{"compound": "B-Ta2O5", "method": "CAM-B3LYP", "calculated smallest direct gap [eV]": 8.028, "observed": "Ta2O5 (Amm2): band gap = 4.0 eV (powder, diffuse reflectance)"}
{"compound": "CaZnSeTe", "space_group": "R3m, no. 160", "method": "PBEsol0", "calculated smallest direct gap [eV]": 1.690}
{"compound": "CaBrCl", "space_group": "Cmmm, no. 65", "method": "DFT (LDA)", "calculated smallest direct gap [eV]": 4.558}
{"compound": "kesterite Cu2ZnGeS4", "space_group": "I-4, no. 82", "system": "uniaxial strain ∥ [110]: -2%", "method": "DFT (LDA)", "calculated smallest direct gap [eV]": 0.735, "observed": "unstrained Cu2ZnGeS4 (I-4): band gap = 2.11 eV (10 K, optical transmission)"}
{"compound": "BaCdBiH", "space_group": "P4/nmm, no. 129", "system": "fixed BaCdBiF cell", "method": "hybrid DFT (HSE06)", "calculated smallest direct gap [eV]": 0.733}
{"compound": "InAl4PAs4", "space_group": "R3m, no. 160", "method": "DD-RSH-CAM", "calculated smallest direct gap [eV]": 1.931}
{"compound": "Al4N2PAs", "space_group": "Pmm2", "method": "HSE06+D3(BJ)", "calculated smallest direct gap [eV]": 0.512, "median energy of the optical transitions [eV]": 5.378}
{"compound": "C22H8S6", "space_group": "P-1, no. 2", "system": "P = 1 GPa", "method": "HSE06+D3", "remark": "doubtful: the cell isn't fully relaxed", "calculated smallest direct gap [eV]": 1.555}